Computed values

According to r²SCAN, C2 Co1 Sc1 (space group P4/nmm) has a volume per atom of 10 Å3/atom.
Experimentally, O1 Sr1 (Fm-3m) has a volume of 17.01 Å³/atom (diffraction). At the r²SCAN level, O1 Sr1 (space group P6$_3$/mmc) shows a volume per atom of 17 Å3/atom.
At the r²SCAN level, the (010) surface plane of Al7 As15 Ga8 Pb1 S1 (space group Cm) shows a surface formation energy of 0.6 J/m2.
According to PET-MAD corrected by r2SCAN, by classical dynamics, N2 O3 Zr3 (space group P-1) (temperature: 1200) has an average coefficient of linear thermal expansion between 300 K and 1200 K from MD simulations using a DFT-corrected machine-learning potential of 2.2 10⁻⁶/K.